DFT results

Ca₃YIn₄ intermetallic (space group No. 123) by DFT-r2SCAN -> ρ 4.99 g/cm3, E_hull (compound itself excluded from the hull) 6 meV per atom, atomisation energy per atom 3.08 eV atom⁻¹, density of states at the Fermi energy 0.46 per eV per atom
LuNiRu intermetallic (space group No. 74), (1 0 3) face, nonmagnetic calculation by DFT-r2SCAN -> surface energy per unit area 2.06 J/m²
Mg₅Ga₇O₁₅(OH) (space group No. 1), nonmagnetic calculation by DFT-r2SCAN -> computed band gap 3.10 eV
Rb2IrF6 (space group P-3m1) by DFT-r2SCAN -> elongation of the Wulff shape 1, equilibrium crystal shape (ECS) flatness 1.44, area fraction of the dominant facet family in the Wulff shape 43 %, average surface energy of the equilibrium crystal shape 0.202 J/m², formation energy E_f of 5 nm NPs -2.407 eV atom⁻¹, Wulff shape sphericity Ψ 0.89
CaYO(BO₃) (space group No. 62) by DFT-r2SCAN -> V/N 12.8 A^3/atom
magnesium cadmium oxide (Mg₂CdO₃) (space group No. 164) by DFT-r2SCAN -> ρ 5.49 g/cm3, E_hull (compound itself excluded from the hull) 53 meV per atom, atomisation energy per atom 4.52 eV atom⁻¹
orthorhombic dicalcium germanide by DFT-r2SCAN -> V/N 27.8 A^3/atom [measured: Ca2Ge (P63mc): volume 31.39 Å³/atom (diffraction)]
nickel iridium oxide (NiIr₃O₆) (space group No. 10), (1 1 1̄) face by RPBE -> CO adsorption energy (RPBE) -1.902 eV